First-principles data

KClF2 (P6_3/mmc, No. 194)
functional: DD-r²SCANH
calculated min. direct gap: 8.750 eV

cuprite (Cu2O), +3% uniaxial strain along [110], other dimensions held
functional: mBJ
calculated min. direct gap: 0.741 eV
experimental value: unstrained Cu2O (cuprite, Pn-3m): band gap = 2.1 eV

matlockite-type BaFCl (P4/nmm), +2.4% shear strain between [001] and [110]
functional: HSE12s
calculated min. direct gap: 6.928 eV
energy relative to the unstrained structure: 0.859 meV atom⁻¹
τ: 0.492 GPa

AlB5P5As (Pm, No. 6)
functional: HISS
calculated min. direct gap: 0.957 eV

ordered Ba0.5Sr0.5HfO3 (R3, No. 146)
functional: DD-RSH-CAM
calculated min. direct gap: 7.606 eV

Al3CuP2Se2 (P-4m2, No. 115), -1% biaxial strain in the (001) plane
functional: DFT (PBEsol)
calculated min. direct gap: 0.915 eV

SrBi2HfO6 (R3)
functional: HISS
calculated min. direct gap: 4.954 eV

barium hafnium oxide Ba3Hf2O7 (I4/mmm, No. 139), -0.75% biaxial strain in the (100) plane
functional: B3PW91
calculated min. direct gap: 5.548 eV

CuYGeS4 (I-4)
functional: DFT (PBEsol)
calculated min. direct gap: 1.049 eV

Zn3CdO4 (Pmmm)
functional: DFT-LDA
calculated min. direct gap: 0.488 eV
experimental value: Zn3CdO4 (alloy, P63mc): band gap = 2.46 eV (film, near-band-edge luminescence)

β-PbO2 (P4_2/mnm, No. 136), +1.2% biaxial strain in the (100) plane
functional: HSE12s
calculated min. direct gap: 0.864 eV
energy relative to the unstrained structure: 2.353 meV atom⁻¹
avg. in-plane stress (+ = tension): 2.359 GPa

hafnium tin oxide HfSnO4 (C2/m, No. 12)
functional: HSE06 hybrid DFT
calculated min. direct gap: 4.857 eV

yttrium aluminum oxide YAl3O6 (R3, No. 146), +2.25% uniaxial strain along [0001]
functional: HISS
calculated min. direct gap: 8.295 eV
energy relative to the unstrained structure: 4.460 meV atom⁻¹
uniaxial normal stress (compression negative): 6.775 GPa

ordered Mg0.2Cd0.8Te (R3m, No. 160), +1.5% uniaxial strain along [1-100]
functional: r2SCAN meta-GGA
calculated min. direct gap: 1.333 eV

ordered SnS0.2Se0.4Te0.4 (R3m, No. 160)
functional: TASK
calculated min. direct gap: 0.577 eV

SiSSe (C2/m, No. 12)
functional: RS-DDH
calculated min. direct gap: 4.572 eV

GaCu2BS4 (I-4, No. 82)
functional: HSE06 hybrid DFT
calculated min. direct gap: 3.102 eV

Cs2TlVSe4 (I-42m), -0.75% uniaxial strain along [110]
functional: r²SCANh
calculated min. direct gap: 2.522 eV
energy relative to the unstrained structure: 0.016 meV atom⁻¹
uniaxial normal stress (compression negative): -0.017 GPa

hafnium zirconium titanium sulfide HfZrTiS6 (Cm, No. 8), -1.2% uniaxial strain along [010]
functional: HSE06+D3(BJ)
calculated min. direct gap: 1.326 eV

C4O6 (P2_1/c, No. 14)
functional: HSE06+D3(BJ)
calculated min. direct gap: 5.051 eV

hexagonal Na3Sb, at 4 GPa
functional: TPSSh
calculated min. direct gap: 1.454 eV
experimental value: Na3Sb (hexagonal, P63/mmc): band gap = 1.1 eV (n-type photocathode)

TiSi3C4 (P3m1), +0.8% uniaxial strain along [0001]
functional: DD-RSH-CAM
calculated min. direct gap: 2.218 eV

cesium scandium chloride Cs2ScCl5 (P4/mmm, No. 123)
functional: HSE06 hybrid DFT
calculated min. direct gap: 5.107 eV

ordered Mg0.2Cd0.8O (I4/m, No. 87), -2% biaxial strain in the (100) plane
functional: vdW-DF
remark: doubtful: the gap is so narrow that the bands may be crossed or inverted
calculated min. direct gap: 1.410 eV

MgMoN2 (P63/mmc), +2.4% biaxial strain in the (11-20) plane, other dimensions held
functional: HSE03
calculated min. direct gap: 2.107 eV

NaTlO2 (R3m)
functional: DFT (PBEsol)
calculated min. direct gap: 0.570 eV

ordered GeS0.5Te0.5 (Cm, No. 8), -1% biaxial strain in the (001) plane
functional: r²SCAN0
calculated min. direct gap: 1.397 eV

cubic BAs
functional: DFT (PBEsol)
calculated min. direct gap: 3.258 eV
experimental value: smallest direct gap = 4.12 eV (zinc blende, 300 K, spectroscopic ellipsometry)

ordered Ge0.5Si0.5O2 (Cmmm, No. 65)
functional: DFT-LDA
calculated min. direct gap: 3.115 eV

half-Heusler PtTiGe (F-43m, No. 216), -3% biaxial strain in the (110) plane
functional: N12-SX
calculated min. direct gap: 2.471 eV

lithium calcium nitride LiCaN (Pnma, No. 62)
functional: HSE06 hybrid DFT
calculated min. direct gap: 2.366 eV

LuIrF6 (R-3)
functional: HSE06 hybrid DFT
calculated min. direct gap: 4.588 eV